DFT results

crystal	symmetry	system	functional	volume [Å³/atom]	experimental value
tetragonal ordered GaP0.2As0.8	#119	(001)-plane biaxial strain: -0.8%	GFN1-xTB (tight binding)	23.5	-
tetragonal Cd2BeS2Te	#119	-	LDA	22.6	-
rhombohedral MgSe2	#166	(0001)-plane biaxial strain: +3.6%	PET-OMat-S (machine-learned potential)	26.9	-
face-centered cubic palladium	-	+1.6% strain applied along the [111] axis	EAM (force field)	14.8	unstrained Pd (Fm-3m): volume = 14.71 Å³/atom (diffraction)